Computed values

monoclinic GeSi₅ (P2, no. 3) by r²SCAN → a 5.477 Å, lattice parameter b 5.477 Å, c-axis lattice parameter 8.656 Å
tetragonal Ti₂TaNbC₄ (P4mm, no. 99), Sc(Ti) center (site 1 of 2), substitution level 1/8 by r²SCAN+SOC → DOS within ~0.4 eV of EF 0.251 states/eV per atom
MgSc3Au2 (Pmc21), neutral Au vacancy (next to 4 Mg and 5 Sc), 24-atom cell by r²SCAN → average outward breathing displacement of the defect's nearest neighbours 0.011 Å, largest host-atom relaxation distance 0.270 Å
hexagonal Mo₂Rh₃Co₃ (P-6m2, no. 187), Co(Mo)[0] center (site 2 of 2), 24 atoms per supercell, pure elements as reference by r²SCAN → defect formation energy 0.35 eV
monoclinic La₃YO₆ (Cm, no. 8) by r²SCAN → mean atomic volume 15.7 Å³ per atom
hexagonal LaCuGa (P-62m, no. 189), (10-10) face, film thickness 6.1 Å by HSE → work function 2.51 eV
monoclinic In₂MnNiO₆ (P2₁/c, no. 14), (010) face, film thickness 8.0 Å by HSE → net magnetization 0.50 μB per atom
orthorhombic K₂CuNbSe₄ (Fddd, no. 70) by HSE → a 5.773 Å, lattice parameter b 13.78 Å, c-axis lattice parameter 24.27 Å, calculated density 3.788 g/cc, average nearest-neighbor distance ⟨dNN⟩ 2.687 Å, minimum interatomic distance 2.402 Å [measured: a = 5.745, b = 13.444, c = 23.907 Å (on the paper's own axes)]
Hf₂SSe₃, V(Se)[0] center (site 2 of 3) in a sheet, 36 atoms/cell by HSE → ionisation energy 4.75 eV
W2TiMoS8 (P3m1), neutral H interstitial, 48-atom cell, from the pure elements by vdW-DF3-opt1 (remark: doubtful: it includes the strain energy of another functional's geometry) → defect formation energy 0.02 eV
monoclinic Y₄Co₄InGa (C2, no. 5) by vdW-DF-cx → net magnetization 0.12 μB per atom
orthorhombic Ti₅Mo₃ (Pmm2, no. 25), Mo(Ti)[0] center (site 4 of 4), 32 atoms/cell by r²SCAN+SOC → DOS within ~0.4 eV of EF 1.325 states/eV per atom